First-principles data

PET-OMat-S (machine-learned potential) predicts that bismuth manganese trioxide (BiMnO3) (space group R3m) (biaxially strained by -2% in the (11-20) plane) has a strain energy of 5.648 meV/atom and a mean biaxial stress (tension positive) of -3.466 GPa.
EAM (force field) gives Fe2Pt3Ni3 (space group P4mm) (uniaxial strain ∥ [001]: +2%, transverse dimensions constant) a strain energy of 2.766 meV/atom and a uniaxial normal stress (compression negative) of 3.583 GPa.
PBE+D3(BJ) gives Ge2SiN4 (space group Pm) (remark: doubtful) a hole eff. mass (directional harmonic avg.) of 8.486 m_e.
PBE gives a sheet of HfSeTe (in-plane strain: +2.4%, biaxial) an EA of 4.68 eV.
In the lab, Ti2N (I41/amd) shows a volume of 12.58 Å³/atom (diffraction). r2SCAN predicts that Ti2N (space group R-3m) has a V/N of 12.5 Å³/atom.
PBE gives a sheet of MgCdBr4 an EA of 3.86 eV.
In experiments on InPO4 (Cmcm), the bulk modulus is 97 GPa (powder, synchrotron XRD in a diamond anvil cell). PBEsol gives indium(III) phosphate (InPO4) (space group I41/amd) a bulk modulus B of 150 GPa.
PBE gives LuRuB (space group P-62m) (remark: doubtful: it includes the strain energy of another functional's geometry) a heat of formation of -0.33 eV atom⁻¹.
RPBE predicts that ScBN2 (space group I41/amd) (at p = 5 GPa) (remark: doubtful: the gap is so narrow that the bands may be crossed or inverted) has a calculated smallest valence-to-conduction band gap at the same k-point of 0.036 eV.
Measurements on Bi2Te3 (R-3m) find a volume of 33.87 Å³/atom (diffraction). CHGNet 0.3.0+D3(BJ) (machine-learned potential) predicts that bismuth(III) telluride (Bi2Te3) (space group R-3m) has a V/N of 33.5 Å³/atom.
PBE+U predicts that Bi2MnO2F5 (space group P-1) has a heat of formation of -2.44 eV atom⁻¹.
GW (G₀W₀@PBE) predicts that Ca3PCl3 (space group Pm-3m) has a calculated energy band gap of 3.45 eV.
PBE predicts that niobia (Nb2O5) (space group Pmmn) has a relative energy E_rel (reference: I4/mmm structure) of -117.0 meV/atom.
Experimentally, In0.5Ga0.5N (alloy, wurtzite, P63mc) has a band gap of 1.75 eV (film, 295 K, optical absorption). HSE06@PBE predicts that InGaN2 (space group P3m1) has a calculated smallest valence-to-conduction band gap at the same k-point of 1.162 eV.
r2SCAN predicts that MnFePtNi5 (space group Immm) has an electronic DOS in a window of about ±0.2 eV centered on the Fermi energy of 0.458 states/eV per atom, an electron spin polarization in an energy window around EF of -35.72 % and a largest local magnetic moment (spin contribution) of 3.579 μ_B.
PBE gives Au2InSb (space group P21/m) a V/N of 23.1 Å³/atom.